{"formula": "rhombohedral InGaAsSb", "sg": "R3m, No. 160", "case": "neutral arsenic on the indium site, relative to the pure elements, supercell of 28 atoms", "xc": "LAK", "remark": "doubtful: it includes the strain energy of another functional's geometry", "formation energy [eV]": 2.11}
{"formula": "hexagonal TiMo3N4", "sg": "P-6m2, No. 187", "case": "antimony on the molybdenum site (site 2 of 2), 1/12 substitution", "xc": "DFT (PBEsol)", "substitution energy [eV]": 4.87}
{"formula": "NaAgCl2", "sg": "P4/mmm", "xc": "DFT (PBEsol)", "lattice constant a [Å]": 3.896, "lattice constant c [Å]": 5.494, "density [g/cm³]": 4.016, "mean distance to the nearest neighbour [Å]": 2.747, "shortest distance between two atoms [Å]": 2.747}
{"formula": "cubic Ir3Pd", "sg": "Pm-3m, No. 221", "xc": "PET-OMat-S (machine-learned potential)", "transverse speed of sound in a polycrystal [km/s]": 2.552, "elastic Debye temperature [K]": 347.0}
{"formula": "TiNbSi4", "sg": "F222", "xc": "PET-MAD-S 1.6 (machine-learned potential)", "lowest optical phonon at the zone centre (negative if imaginary) [cm⁻¹]": 199.9}
{"formula": "monoclinic W3MoTe3Se5", "sg": "Pm, No. 6", "xc": "DFT-LDA", "remark": "doubtful: it includes the strain energy of another functional's geometry", "energy of mixing from W3MoTe8 and W3MoSe8 in the Pm structure [meV/atom]": -6.590}
{"formula": "W4SeS7", "sg": "R3m", "case": "sheet, 2 layers", "xc": "PBE+D3(BJ)", "cleavage energy [J/m2]": 0.58}
{"formula": "monoclinic Ti3Te4 (001) surface", "sg": "C2/m, No. 12", "case": "t_film = 18.6 Å", "xc": "DFT (PBE)", "work function [eV]": 4.56}
{"formula": "diamond-cubic Ge (110) surface", "case": "4.0 Å thick hydrogen-passivated film", "xc": "DFT (PBEsol)", "surface energy relative to the bulk and H2 molecules [J/m²]": 0.350}
{"formula": "orthorhombic GaAl3N4 (100) surface", "sg": "Pmn2_1, No. 31", "case": "t_film = 4.7 Å", "xc": "CHGNet 0.3.0 (machine-learned potential)", "surface energy [J/m2]": 1.54}
{"formula": "trigonal TiMoN2 (10-10) surface", "sg": "P-3m1, No. 164", "case": "t_film = 7.3 Å", "xc": "PET-OMat-S (machine-learned potential)", "surface energy [J/m2]": 1.68}
{"formula": "marcasite-type CrSb2 (010) surface", "case": "t_film = 10.3 Å", "xc": "DFT (PBE)", "remark": "not the ground state", "density of states within about 0.2 eV of the Fermi level [states/eV per atom]": 0.612, "spin polarisation near the Fermi level [%]": 39.83, "largest spin moment on one atom [μB]": 3.281}
{"formula": "SnSi2Ge3", "sg": "P3m1", "case": "Sb substituting for Ge (next to 1 Si and 3 Sn), 1 in 12", "xc": "PET-OMat-S (machine-learned potential)", "substitution energy [eV]": 0.58}
{"formula": "cubic MnS2", "sg": "Fd-3m, No. 227", "case": "chromium on the manganese site, 12.5% Cr doping", "xc": "DFT (PBEsol)", "remark": "doubtful: the average over energy may be far from the value at the Fermi level itself, and can even change the other way", "spin polarisation near the Fermi level [%]": 11.73}
{"formula": "2H-TaS2", "case": "two-dimensional (2D) nanosheet, 1-layer", "measured": "TaS2 (P63/mmc): work function = 5.6 eV", "xc": "DFT (r2SCAN)", "work function [eV]": 6.04}
{"formula": "cubic MoTe2 (001) surface", "sg": "Pa-3, No. 205", "case": "t_film = 6.8 Å", "xc": "DFT (PBE)", "remark": "doubtful: the cells may differ in a second way, such as a distortion that only some of them made, so their differences needn't come from the stated change", "surface energy [J/m2]": -0.25}
{"formula": "Cs3RbBr2I2", "sg": "R-3m", "xc": "DFT (PBEsol)", "formation energy [eV/atom]": -1.79}
{"formula": "CaH4CdO4", "case": "neutral H vacancy (site 2 of 2) in a sheet, 20-atom cell", "xc": "RPBE", "net spin moment of the cell [μB]": 1, "largest spin moment on one atom [μB]": 0.835}
{"formula": "InGaPSb", "sg": "Pmm2", "case": "under -1.6% of biaxial strain in the (001) plane (on the ordered crystal's own axes)", "xc": "DFT (PBE)", "lattice constant a [Å]": 4.187, "lattice constant b [Å]": 4.251, "lattice constant c [Å]": 6.208}
{"formula": "triclinic MgSi (010) surface", "sg": "P-1, No. 2", "case": "t_film = 5.8 Å", "xc": "BLYP", "work function [eV]": 2.93}
{"formula": "triclinic In5AlP6", "sg": "P1, No. 1", "case": "neutral aluminum on the indium site (site 3 of 5), relative to the pure elements, supercell of 24 atoms", "xc": "PET-OMAD-S (machine-learned potential)", "formation energy [eV]": -0.69}
{"formula": "L12 ScPd3", "sg": "Pm-3m, No. 221", "case": "tin on the palladium site, 1/24 substitution", "xc": "DFT (PBEsol)", "density of states within about 0.4 eV of the Fermi level [states/eV per atom]": 0.295}
{"formula": "rhombohedral Ga4P2AsSb", "sg": "R3m, No. 160", "case": "selenium on the arsenic site, 1/4 substitution", "xc": "DFT (r2SCAN)", "calculated gap between filled and empty levels [eV]": 0.000}
{"formula": "zinc-blende HgS (110) surface", "case": "t_film = 8.3 Å", "measured": "HgS (phase not stated): ionisation energy = 5.9 eV (photoelectric threshold)", "xc": "DFT (PBEsol)", "ionization energy [eV]": 5.57}